Computed values

Within r2SCAN meta-GGA, an Al2In3Sb5(1 0 0) slab (space group I-4m2) (d_slab = 6.8 Å) is found to have a CBM depth below vacuum of 4.6 eV.
Within DFT (PBEsol), gallium substituting for silicon (Ga_Si) in gamma-Nb5Si3 (1 in every 12 substituted) is found to have an electronic DOS in a window of about ±0.4 eV centered on the Fermi energy of 0.661 states/eV per atom.
Within r2SCAN meta-GGA, an IrNiY2(1 1 0) slab (space group Amm2) (d_slab = 8.4 Å) is found to have an electronic DOS in a window of about ±0.2 eV centered on the Fermi energy of 0.500 states/eV per atom.
Within DFT (PBEsol), chromium substituting for silicon (Cr_Si) (site 2 of 2) in y-O7Si2Y2 (1 in every 8 substituted) is found to have a total spin magnetic moment of the cell of 2 μ_B.
Within r2SCAN meta-GGA, a neutral Ge vacancy in Ti3Ni3Ge2Si (space group P-62m) (27-atom cell) is found to have an electronic DOS in a window of about ±0.4 eV centered on the Fermi energy of 0.778 states/eV per atom.
Within RS-DDH, antimony substituting for bismuth (Sb_Bi) in Bi2O9Si3 (space group P6_3/m) (1 in every 4 substituted) is found to have a calculated maximum gap around the Fermi energy of 6.360 eV and a calculated E_LUMO − E_HOMO of 6.360 eV.
Tin substituting for aluminum (Sn_Al) in AlCr3Nb2 (space group R-3m) (1 in every 4 substituted) was studied in DFT (PBEsol), where its substitution energy E_sub equals 1.1 eV.
a CeRuSn(0 0 1) slab (space group C2/m) (d_slab = 19.2 Å) was studied in r2SCAN meta-GGA, where its mean nearest-neighbor separation equals 2.391 Å, its slab thickness between the outermost nuclei equals 17.50 Å and its minimum nearest-neighbour distance equals 2.139 Å.
Sulfur substituting for oxygen (S_O) in BiGaO3 (space group R-3) (1 in every 24 substituted) was studied in vdW-DF-cx (remark: doubtful: it includes the strain energy of another functional's geometry), where its substitution energy E_sub equals 2.2 eV.
Within HLE16, Ca2CsIO6 (space group R3) (remark: doubtful) is found to have a reciprocal of the direction-averaged inverse hole effective mass of 4.988 m_e.
Within r2SCAN+rVV10, the (100) surface of WMoC2 (space group Imm2) (5.8 Å film) is found to have a workfunction of 4.6 eV.
Within r2SCAN meta-GGA, a F5SnW(1 0 0) slab (space group C2/c) (d_slab = 8.4 Å) (remark: doubtful: the cells may differ in a second way, such as a distortion that only some of them made, so their differences needn't come from the stated change) is found to have a minimum nearest-neighbour distance of 1.887 Å.
half-Heusler ScNiBi (space group F-43m) was studied in WC, where its calculated maximum gap around the Fermi energy equals 0.255 eV and its calculated E_LUMO − E_HOMO equals 0.255 eV.
A neutral magnesium-on-zinc antisite (Mg_Zn) (site 4 of 4) in Cd2MgTe7Zn4 (space group R3m) (42-atom supercell, referenced to the pure elements) was studied in WC (remark: doubtful: it includes the strain energy of another functional's geometry), where its formation enthalpy equals -1.0 eV.
Arsenic substituting for tellurium (As_Te) in zincblende HgTe (As doping level: 6.25%) was studied in r2SCAN meta-GGA, where its cell length a equals 6.535 Å, its average bond length at the dopant site (4 nearest neighbors) equals 2.576 Å and its relative change in volume per atom equals -1.732 %.
Ni substituting for Nb in fergusonite LaNbO4 (space group C2/c) (1 in 4) was studied in GW (G0W0@r2SCAN), where its calculated maximum gap around the Fermi energy equals 2.208 eV and its calculated E_LUMO − E_HOMO equals 1.607 eV. In experiments on LaNbO4 (C2/c), the optical gap is 4.35 eV (from a fit that allows for excitons, at an unstated temperature, by diffuse reflectance, on a powder).
Within vdW-DF-C09, hafnium substituting for bismuth (Hf_Bi) in BiI6InNa2 (space group R3) (1 in every 4 substituted) is found to have a calculated maximum gap around the Fermi energy of 1.596 eV and a calculated E_LUMO − E_HOMO of 0.000 eV.
Within BEEF-vdW, Cs substituting for Rb in Rb4KF5 (space group I4/m) (1 in 12) (remark: doubtful: it includes the strain energy of another functional's geometry) is found to have a substitution energy E_sub of 0.1 eV.
Within DFT (PBEsol), bismuth substituting for molybdenum (Bi_Mo) in Mo2Se8TaW (space group P-6m2) (1 in every 6 substituted) (remark: doubtful: it includes the strain energy of another functional's geometry) is found to have a substitution energy E_sub of 4.4 eV.
P substituting for Ge (next to 2 Ge and 2 Sn) in Sn3Ge5C2 (space group Imm2) (1 in 25) was studied in r2SCAN meta-GGA, where its electronic DOS in a window of about ±0.4 eV centered on the Fermi energy equals 0.176 states/eV per atom.
a NiSn4(1 0 0) slab (space group P4/nbm) (d_slab = 12.5 Å) was studied in r2SCAN meta-GGA, where its electronic DOS in a window of about ±0.2 eV centered on the Fermi energy equals 0.462 states/eV per atom.
an Ag2InSSe2(0 1 0) slab (space group Cc) (d_slab = 18.7 Å) was studied in PET-OMat-S (machine-learned potential), where its surface energy γ equals 0.3 J/m².
Co5FeTi7 (space group Cm) was studied in EAM (force field) (remark: doubtful: it relaxed to a cell whose proportions differ from the given one's by over 8%), where its compression modulus equals 141 GPa.
A (100) film of Ca4GeS5 (about 9 Å thick (on the ordered crystal's own axes)) was studied in DFT (PBEsol), where its cell length a equals 5.613 Å, its lattice constant b equals 8.860 Å, its mean nearest-neighbor separation equals 2.614 Å and its thickness excluding van der Waals radii equals 7.984 Å.